Calculated properties

ScNb2Si2 in P4/mbm, (100) surface, 10.3 Å film / HSE06 hybrid DFT / calculated band gap 0.0 eV
Pd₃PtS₈ in C2/m, No. 12 / HSE06 hybrid DFT / calculated band gap 0.0 eV
Nb₂Ti₃C₅(100) surface in C2/m, No. 12, 8.9 Å thick film / DFT (PBEsol) / calculated band gap 0.0 eV
EuFCl(100) surface in P4/nmm, No. 129, 10.1 Å thick film / HSE06 hybrid DFT / calculated band gap 2.3 eV
YFeCrSi₂(100) surface in I-4m2, No. 119, 5.8 Å thick film / r2SCAN meta-GGA / calculated band gap 0.0 eV
Ca₆Pt₅Au(001) surface in Immm, No. 71, 14.7 Å thick film / HISS / calculated band gap 0.0 eV
CdHg₂Te₃ in Cc, No. 9 / HSE06 hybrid DFT / calculated band gap 0.4 eV
LiYS2 in R-3m / DFT (PBEsol) / calculated band gap 1.7 eV
Ta₂Pd₃(110) surface in I4/mmm, No. 139, 4.0 Å thick film / r2SCAN meta-GGA / calculated band gap 0.0 eV
ordered Nb₃Mo₀.₂₅W₀.₇₅ in I4/mmm, No. 139 / DFT (PBEsol) / calculated band gap 0.0 eV
CuFeSb in R3m, No. 160 / HSE06 hybrid DFT / calculated band gap 0.0 eV
Y₄HfN₅(110) surface in I4/m, No. 87, 21.3 Å thick film / HSE12s / calculated band gap 0.0 eV
ScSnSbTe₄ in Cm, No. 8 / sX-LDA / calculated band gap 0.5 eV
Fe₃Co₂Pd(110) surface in P4/mmm, No. 123, 5.8 Å thick film / HSE06 hybrid DFT / calculated band gap 0.0 eV
Ba₂CuP₂O₈ in C2/m, No. 12 / HISS (remark: not the ground state) / calculated band gap 4.7 eV
Ba4Sr2Ca3 in C2/m / vdW-DF2 / calculated band gap 0.0 eV
In3GaBP2As3 in C2 / vdW-DF-cx / calculated band gap 0.3 eV
Ru2Co2NiAl5 in Amm2, (010) surface, 8.1 Å film / r2SCAN+rVV10 / calculated band gap 0.0 eV
K₂HfH₆ in P-62m, No. 189 / evGW@r2SCAN / calculated band gap 6.8 eV
BeHgS2 in R3m, (11-20) surface, 3.7 Å film / HSE06 hybrid DFT / calculated band gap 3.4 eV
Ag₄Zn₃(100) surface in I4/mmm, No. 139, 4.6 Å thick film / HSE06 hybrid DFT / calculated band gap 0.0 eV
MoPt3Cu2 in P4/mmm, (101) surface, 10.7 Å film / r2SCAN+SOC / calculated band gap 0.0 eV
MoSSe in R3m, sheet, 4 layers / r2SCAN+D3(BJ)+SOC / calculated band gap 0.8 eV; vs lab value: MoSSe (P3m1): optical gap 1.78 eV (film, 1 layer, 0 K, photoluminescence of the neutral exciton)
Sr₆Te₅Se in C2/m, No. 12 / HSE12s / calculated band gap 2.5 eV
K₃Na₃Cd₃SnPb₂S₁₂ in C2, No. 5 / DFT (PBEsol) (remark: doubtful: it relaxed to a cell whose proportions differ from the given one's by over 8%) / calculated band gap 1.4 eV
TiVAs(100) surface in P4/nmm, No. 129, 8.9 Å thick film / DFT-LDA / calculated band gap 0.0 eV
HfNbAg, thin film exposing the (100) face, ~8 Å thick / MGGAC / calculated band gap 0.0 eV
ZrSn2S4Se2 in C2/m, sheet, 2 layers / HSE06+D3 / calculated band gap 1.4 eV
Al3BAs4 in Cm / DSH / calculated band gap 1.6 eV
Sr₂Si (distrontium silicide) in Pnma, No. 62, (110) surface, 4.3 Å thick film / HSE06 hybrid DFT (remark: doubtful) / calculated band gap 0.3 eV
AuZn in P213 / HSE06 hybrid DFT / calculated band gap 0.0 eV; vs lab value: AuZn (CsCl type, Pm-3m): band gap 0 eV (a metal, no gap)
Hf2TaNbGe2 in Immm, (100) surface, 3.8 Å film / r2SCAN+SOC / calculated band gap 0.0 eV